Formula	Space group	Case	Method	Remark	Result	lab value
RbYCr2O6	No. 123	-1.2% [100] uniaxial strain	HSEsol	-	maximum site-projected spin moment 1.801 μB	-
Co2FeSn	No. 225	fixed Os2FeSn cell	PBEsol	-	maximum site-projected spin moment 3.093 μB	-
hexagonal BaVS3	P63/mmc	-	HSE06	-	maximum site-projected spin moment 1.314 μB	-
rock-salt CrN	No. 225	-	HSE06	not the ground state	maximum site-projected spin moment 2.516 μB	ordered moment = 2.4 μB (for Cr, in the orthorhombic phase below the Néel point, by neutron diffraction)
Ca2Eu2In3Ge4	No. 12	-	PBE+U	-	maximum site-projected spin moment 6.740 μB	-
LaFeAl2O6	Fm-3m	-	PBE	not the ground state	maximum site-projected spin moment 3.814 μB	-
MnNiCl4	No. 65	[001], [010] shear strain component = +0.75%	PW91	-	maximum site-projected spin moment 4.189 μB; strain-induced change in total energy 0.096 meV/atom; shear stress component 0.201 GPa	-
V2TlO4	No. 62	-	PBE+U	-	maximum site-projected spin moment 1.890 μB	-
NiAu4	No. 229	fixed NiHg4 cell	WC	-	maximum site-projected spin moment 0.002 μB	-
SrCu2B2O6	I4/mcm	+2% biaxial strain in the (100) plane	PBE	not the ground state; doubtful	maximum site-projected spin moment 0.605 μB; strain-induced change in total energy -2.587 meV/atom; mean in-plane stress σ∥ (positive = tensile) 2.806 GPa	-
AgCu2FeF7	C2/c	-	PBE+U	-	maximum site-projected spin moment 3.790 μB	-
Na3MnCPO7	No. 11	-	PBE+U	-	maximum site-projected spin moment 4.638 μB	-
AgCdNiF6	No. 163	-	r2SCAN	-	maximum site-projected spin moment 1.830 μB	-
MnTiCl6	-	isolated sheet, under an in-plane biaxial strain of +2.4%	PBE+D2	-	maximum site-projected spin moment 4.241 μB	-
CrVO4-III	-	-1% [001] uniaxial strain	PBE+U	-	maximum site-projected spin moment 2.818 μB	unstrained CrVO4 (CrVO4 type, Cmcm): ordered moment = 2.1 μB (for Cr, neutron diffraction)
CoAl2O4	Fd-3m	+1.2% biaxial strain in the (001) plane	PBEsol	-	maximum site-projected spin moment 2.315 μB; strain-induced change in total energy 2.214 meV/atom; mean in-plane stress σ∥ (positive = tensile) 3.109 GPa	unstrained CoAl2O4 (spinel, Fd-3m): ordered moment = 1.9 μB (for Co, collinear, along [001])
LiFePO4	No. 43	magnetic ordering: ferromagnetic	PBE	-	maximum site-projected spin moment 3.320 μB	LiFePO4 (olivine, Pnma): ordered moment = 3.93 μB (single crystal, for Fe, 10 K, single-crystal neutron diffraction)
VAlO3	No. 62	-	r2SCAN	-	maximum site-projected spin moment 1.917 μB	-
Li2MgMn3O8	No. 166	-0.8% biaxial strain parallel to (0001)	PBE	-	maximum site-projected spin moment 2.784 μB; strain-induced change in total energy 1.425 meV/atom; mean in-plane stress σ∥ (positive = tensile) -2.474 GPa	unstrained Li2MgMn3O8 (cation-ordered cubic spinel, P4332): ordered moment = 3 μB (powder, for Mn, 1.8 K, SQUID magnetisation isotherm up to 7 T)
YNiBi	No. 216	fixed YPtBi cell	WC	-	maximum site-projected spin moment 0.000 μB	-
MoCl3	-	isolated sheet, under an in-plane biaxial strain of +1.2%	HSE06@PBE	-	maximum site-projected spin moment 0.776 μB	-
KV8O13	No. 1	-	r2SCAN	-	maximum site-projected spin moment 1.810 μB	-
Li2MnV3O8	No. 159	-	r2SCAN	-	maximum site-projected spin moment 4.420 μB	-
MnP-type FeP	No. 62	+1% biaxial strain parallel to (010)	PBEsol	-	maximum site-projected spin moment 0.598 μB; strain-induced change in total energy 2.893 meV/atom; mean in-plane stress σ∥ (positive = tensile) 4.381 GPa	unstrained FeP (orthorhombic MnP-type, Pnma): ordered moment = 0.4 μB (for Fe, neutron powder diffraction)